Calculated properties

Q: What does r2SCAN give for RuCo4Ni3(110) surface (space group Pmm2, #25) (10.1 Å thick) (remark: doubtful)?
A: The workfunction is 4.94 eV.

Task: estimate the PBEsol result for Ti10TaNbSb4 (space group I-42m, #121).
Answer: calculated bandgap energy 0.00 eV

Q: What does HSE06 give for InAl4P3Sb2 (space group R3m, #160)?
A: The calculated minimum direct energy gap is 1.222 eV.

Q: What does r2SCAN give for a neutral phosphorus antisite on the nickel site in HfNi4P2 (space group P42/mnm, #136) (28 atoms per supercell)?
A: The mean radial shift ⟨Δr⟩ of the defect's first neighbours (negative if inward) is -0.023 Å and the max. displacement of host atoms is 0.425 Å.

Task: estimate the r2SCAN+rVV10 result for the (100) surface of Ba2CrO3F (space group P4/nmm) (7.9 Å film).
Answer: magnetization M 0.43 μ_B/atom

Task: estimate the r2SCAN result for Zr substituting for Ti in TiSi2C3 (space group P3m1) (1 in 9).
Answer: substitution energy 0.71 eV

Experimentally, PbGaBO4 (Pnma) has a = 6.994, b = 5.893, c = 8.249 Å (X-ray diffraction, on the paper's own axes).
Q: What does r2SCAN give for PbGaBO4 (space group Pnma)?
A: The lattice parameter a is 7.047 Å, the lattice constant b is 5.918 Å and the cell length c is 8.261 Å.

Task: estimate the PBEsol+DMFT result for CsCl-type ScCo.
Answer: long-time d-shell moment in the paramagnet (maximum over sites) 0.179 μ_B and largest instantaneous d-shell moment m_inst 1.354 μ_B

Task: estimate the optB88-vdW result for a neutral missing ruthenium atom (next to 4 Pt and 8 Ru) in Ru5Pt3 (space group Cmm2, #35) (32-atom simulation cell, Ru-rich chemical potentials) (remark: doubtful: it includes the strain energy of another functional's geometry).
Answer: ΔEf 1.15 eV

Task: estimate the PBEsol result for a (101) thin film of Pt4AgCu5 (film thickness ca. 8 Å, Miller indices {501} in the underlying tetragonal lattice, Co substitution at the outermost Cu positions).
Answer: electronic density of states near the Fermi level (within about 0.2 eV) 0.897 states/eV per atom, spin polarization near the Fermi level -14.78 % and maximum local spin moment 1.970 μ_B

Task: estimate the r2SCAN result for AuCoS2(10-10) surface (space group R-3m, #166) (3.8 Å thick) (remark: doubtful: it includes the strain energy of another functional's geometry).
Answer: surface energy γ 0.94 J/m²

Q: What does MS0 give for Mg5Zn(11-20) surface (space group P-6m2, #187) (9.4 Å thick)?
A: The workfunction is 3.43 eV.

Task: estimate the r2SCAN result for YNbN2O (space group Pmc21, #26).
Answer: V/N 13.0 Å3/atom

Task: estimate the r2SCAN result for Sr2Mg3CdSb2Bi2 (space group Cm).
Answer: harmonic average of the effective mass of holes over crystal directions 0.195 m0 and excess enthalpy over a mechanical mixture of P3m1 SrMg2SbBi and P3m1 SrCd2SbBi -1.886 meV/atom

Task: estimate the MACE-MPA-0 (machine-learned potential) result for Ba4PBiO (space group I4mm).
Answer: ΔEf -1.46 eV per atom

Task: estimate the PET-OMat-S (machine-learned potential) result for a titanium-for-scandium substitution in ScCuZrSe4 (space group Imma, #74) (1 out of 4).
Answer: substitution energy 1.40 eV

Q: What does r2SCAN give for the (11-20) surface of BaCaAs2 (space group P-6m2) (14.2 Å film)?
A: The mean NN distance is 2.823 Å, the film thickness t from the outermost nuclear positions is 12.04 Å and the shortest interatomic contact is 2.530 Å.

Q: What does PBEsol give for Zr4Ti4CuAg3 (space group Cm, #8)?
A: The ΔEf is -0.09 eV per atom.

Task: estimate the r2SCAN+D3(BJ)-ATM result for La3CuO6(110) surface (space group P2/m, #10) (9.5 Å thick).
Answer: surface energy γ 0.94 J/m²

Task: estimate the r2SCAN result for Sc3Rh4Cu(10-10) surface (space group R-3m, #166) (5.1 Å thick).
Answer: surface energy γ 1.98 J/m²

Q: What does WC give for HfZrTa2Ge2 (space group I4mm, #107)?
A: The electronic density of states near the Fermi level (within about 0.4 eV) is 0.493 states/eV per atom.

Task: estimate the PBEsol result for the (11-20) surface of WMo3Ru4 (space group P-6m2) (5.5 Å film).
Answer: calculated bandgap energy 0.00 eV

Q: What does r2SCAN give for In substituting for Mg (next to 8 Pt and 4 Zn) in Mg3Pt4Zn (space group C2/m) (1 in 12)?
A: The lattice parameter a is 5.846 Å, the lattice constant b is 5.845 Å, the cell length c is 7.717 Å, the ⟨d⟩ from the doped site to its 12 NNs is 2.811 Å and the lattice volume change on a per-atom basis is 1.120 %.

Task: estimate the HSE06 result for a niobium-for-hafnium substitution (6-fold site) in Hf2Ir (space group Fd-3m, #227) (1 out of 16) (remark: doubtful: it includes the strain energy of another functional's geometry).
Answer: substitution energy 0.54 eV